According to LAK, 2MC-Sb5O7I has a calculated band gap E_g of 3.09 eV. Experimentally, Sb5O7I (P21/c) has an optical gap of 3.3 eV (2MC, single crystal, 298 K, optical absorption edge). At the revPBE+D3 level, tetragonal LaCuOTe (P4/nmm) shows a calculated band gap E_g of 1.11 eV. Experimentally, it has a band gap of 2.3 eV (ZrCuSiAs type). At the LC-ωPBE level, defect chalcopyrite HgGa2Se4 (I-4) (on the r2SCAN+rVV10 structure) shows a calculated band gap E_g of 6.30 eV. Experimentally, it has a band gap of 1.95 eV. At the HSE06 with spin-orbit coupling level, orthorhombic PdSe2 (r2SCAN+rVV10 optimized structure) shows a calculated band gap E_g of 0.56 eV. As measured, it has a band gap of 0.4 eV (powder, resistivity). According to r2SCAN0, orthorhombic Ca2Ge (r²SCAN-relaxed geometry) has a calculated band gap E_g of 1.51 eV. According to HSE06, reedmergnerite (NaSi3BO8) has a calculated band gap E_g of 7.08 eV. According to B3LYP, spinel CdIn2O4 (r²SCAN-relaxed geometry) has a calculated band gap E_g of 2.83 eV. According to r2SCAN0, orthorhombic SmScO3 (Pnma) (r²SCAN-relaxed geometry) (remark: 4f levels left out) has a calculated band gap E_g of 7.39 eV. Experimentally, SmScO3 (Pnma) has a band gap of 5.55 eV (film, ellipsometry). At the an optimally tuned hybrid with spin-orbit coupling level, double perovskite Ba2MgWO6 (r²SCAN-relaxed geometry) shows a calculated band gap E_g of 4.90 eV. At the revPBE level, TaCl3 (C2/m) (remark: it relaxed far from the starting structure) shows a calculated band gap E_g of 0.41 eV. At the r2SCAN0 level, hexagonal K2ReH9 (P-62m) shows a calculated band gap E_g of 7.46 eV. At the rVV10 level, alpha-Sr3(PO4)2 (R-3m) shows a calculated band gap E_g of 5.32 eV.